Calculations on the (11$\bar{2}$0) Ti$_2$Sn surface in P6$_3$/mmc, No. 194 (9.4 Å film) with DFT-PBE yield a workfunction of 4.3 eV. Calculations on the (10$\bar{1}$0) TaTiB$_2$ surface in R$\bar{3}$m, No. 166 (4.7 Å film) with DFT-PBE yield a γ$_{surf}$ of 3.7 J m-2. With DFT-PBE, we obtain for the (11$\bar{2}$0) ordered FeSe$_{0.5}$Te$_{0.5}$ surface in P$\bar{6}$m2, No. 187 (5.8 Å film) a workfunction of 4.3 eV. With EAM (force field), we obtain for FeNi$_2$Pt in P4/mmm, No. 123 an enthalpy of mixing ΔH$_{mix}$ from the Pm$\bar{3}$m end members FeNi$_3$ and FePt$_3$ of -62.29 meV/atom. With PBE+D3(BJ), we obtain for WHfMoReSe8 in Pmm2 an E$_{form}$ of -0.6 eV per atom. With DFT (LDA), we obtain for 6R-calcium disilicide an electronic density of states near the Fermi level (within about 0.4 eV) of 0.199 states/eV per atom. Calculations on the (110) fluorite-type platinum dialuminide surface in Fm$\bar{3}$m, No. 225 (8.4 Å film) with DFT-PBE yield an electronic density of states near the Fermi level (within about 0.2 eV) of 0.398 states/eV per atom. Experimentally, ZnGeN2 (Pna21) has a volume of 11.40 Å³/atom (diffraction). Calculations on ZnGeN$_2$ (zinc germanium nitride) in P2$_1$/c, No. 14 with DFT-PBEsol yield a volume of 12 Å3/atom.